LiTbS2 (R-3m) by r²SCAN → mean atomic volume 21 Å3/atom
cation-ordered wurtzite Zn3WN4 by HSE06 → mean atomic volume 12 Å3/atom
Ca3AgSn3 (Imm2) by r²SCAN → mean atomic volume 29 Å3/atom
MgZnS2 (Pna2_1) by r²SCAN → mean atomic volume 21 Å3/atom
AgPS3 (C2/m) by r2SCAN+rVV10 → mean atomic volume 21 Å3/atom [observed: volume 21.13 Å³/atom (diffraction)]
Y3HfN4 (Pm-3m) by r²SCAN → mean atomic volume 14 Å3/atom
TmMn6Sn6 (P6/mmm) by r²SCAN → mean atomic volume 19 Å3/atom
Ac5GeTe4 (I4/m) by GGA-PBEsol → mean atomic volume 36 Å3/atom